DFT results

Task: estimate the MACE-MPA-0 (machine-learned potential) result for Nb3Mo3CuAl (space group R3).
Answer: lowest zone-center optical phonon frequency (negative if imaginary) 106.8 cm^-1

Q: What does PBE+D3(BJ) give for ReMoP2Cl2 (space group No. 187) (at a pressure of 3 GPa)?
A: The cell volume per atom is 15.8 Å³ per atom.

Task: estimate the r²SCAN result for CoTi2La3O9 (space group No. 123) (at a pressure of 16 GPa).
Answer: net spin moment 0.08 Bohr magnetons per atom

Q: What does PBEsol give for Ga5BP6 (space group No. 8) (remark: without LO-TO splitting)?
A: The highest optical phonon frequency at Γ is 620 cm^-1.

Task: estimate the PBE result for B2 MgLa (space group No. 221) ((110) plane strained biaxially by +1%).
Answer: lowest zone-center optical phonon frequency (negative if imaginary) 184.6 cm^-1

Q: What does PBE+rVV10L give for a 2D sheet of TiZrSnS6?
A: The computed band gap is 0.51 eV.

Q: What does MACE-MPA-0 (machine-learned potential) give for FeMoPBi (space group No. 156)?
A: The ΔH_f is -0.01 eV per atom.

Q: What does MACE-MPA-0 (machine-learned potential) give for bunsenite (NiO) (at a pressure of 10 GPa) (remark: without LO-TO splitting)?
A: The highest optical phonon frequency at Γ is 317 cm^-1.
In experiments on NiO (Fm-3m), the highest zone-centre phonon is 399 cm⁻¹ (at room temperature, by infrared reflectivity, on a single crystal).

Task: estimate the PBE result for ZrHfPb2O6 (space group No. 160) (at a pressure of 1.5 GPa).
Answer: cell volume per atom 14.7 Å³ per atom

Q: What does PET-OMat-S (machine-learned potential) give for AlInN2 (space group No. 156) ((0001) plane strained biaxially by +4.5%)?
A: The cell volume per atom is 14.1 Å³ per atom.

Task: estimate the PBE result for MoSiO4 (space group No. 65).
Answer: electronic DOS in a window of about ±0.4 eV centered on the Fermi energy 0.263 states/eV per atom and largest local spin magnetic moment μ_spin 0.776 μB

Q: What does HSE06@PBE give for W4Se7Te (space group No. 6) ((001) plane strained biaxially by +0.8%)?
A: The computed minimum direct band gap is 1.540 eV.